Computed values

1. stannite Cu₂CdGeTe₄, +1.2% isotropic strain within the (001) plane: PET-OMAD-S (machine-learned potential) volume 28.4 Å³ per atom
2. ordered PbHf₀.₅Ti₀.₅O₃ (I4/mmm): PET-MAD-S 1.6 (machine-learned potential) volume 13.1 Å³ per atom
3. Rb2TeSeS4 (P1), +2.4% uniaxial strain along [001]: DFT-HSE06 volume 32.8 Å³ per atom
4. Ir₃SiO₈ (Immm): MACE-MPA-0 (machine-learned potential) volume 10.4 Å³ per atom
5. face-centered cubic Al: r2SCAN+D4 volume 15.7 Å³ per atom [expt.: volume = 16.60 Å³/atom (diffraction)]
6. ordered In₀.₇₅Ga₀.₂₅As₀.₇₅P₀.₂₅ (Cm): DFT-r2SCAN volume 26.3 Å³ per atom
7. MoAl₈ (I4/mmm): DFT-r2SCAN volume 15.6 Å³ per atom
8. PdCo₂NiGe₄ (Pm): MACE-MPA-0 (machine-learned potential) volume 14.1 Å³ per atom
9. TiPdSi (P-62m): HSEsol volume 14.3 Å³ per atom
10. layered perovskite Sr₂RuO₄: DFT-r2SCAN volume 13.6 Å³ per atom [expt.: volume = 13.75 Å³/atom (diffraction)]
11. ordered Mg₀.₂₅Zn₀.₇₅S₀.₇₅Te₀.₂₅ (P3m1): DFT-PBEsol volume 22.2 Å³ per atom
12. In₆AlP₅Sb₂ (R3m): MACE-MPA-0+D3(BJ) (machine-learned potential) volume 27.2 Å³ per atom
13. SrAl6Zn4 (P-6m2): r2SCAN+rVV10+SOC volume 17.7 Å³ per atom
14. AgCu₂In₅ (Cm), -2.4% isotropic strain within the (001) plane: DFT-PBEsol volume 19.8 Å³ per atom
15. Rb₂CrCl₂Br₂ (I4/mmm), ↑↓↑↓ spin stacking of (001) planes: DFT-PBEsol volume 29.3 Å³ per atom
16. MnNi₅Ga₆ (Immm), +2% isotropic strain within the (001) plane: PET-OMat-S (machine-learned potential) (remark: not the ground state) volume 12.7 Å³ per atom
17. Hf₄Ag₃PdCu₄ (Fmm2): DFT-r2SCAN volume 16.5 Å³ per atom
18. RuAl2 (I4/mmm): DFT-r2SCAN volume 13.7 Å³ per atom
19. SrLaAgSTe2 (Cmcm): DFT-PBEsol volume 28.3 Å³ per atom
20. CuSbAs₂ (I-42d), +3% isotropic strain within the (001) plane: DFT-r2SCAN volume 24.8 Å³ per atom
21. CrV₂MoN₄ (P-3m1): DFT-PBEsol volume 8.6 Å³ per atom
22. Ni₃Al₅ (C2/m), -1.5% isotropic strain within the (001) plane: PET-OMat-S (machine-learned potential) volume 13.1 Å³ per atom
23. Sb₂Te₃ (P-3m1), ε_[1-100] = +2%, uniaxial: SCAN+rVV10 volume 33.6 Å³ per atom [expt.: unstrained Sb2Te3 (R-3m): volume = 31.97 Å³/atom (302 K, diffraction)]
24. ordered In₀.₅Ga₀.₅S₀.₅Se₀.₅ (P3m1): DFT (LDA) volume 24.4 Å³ per atom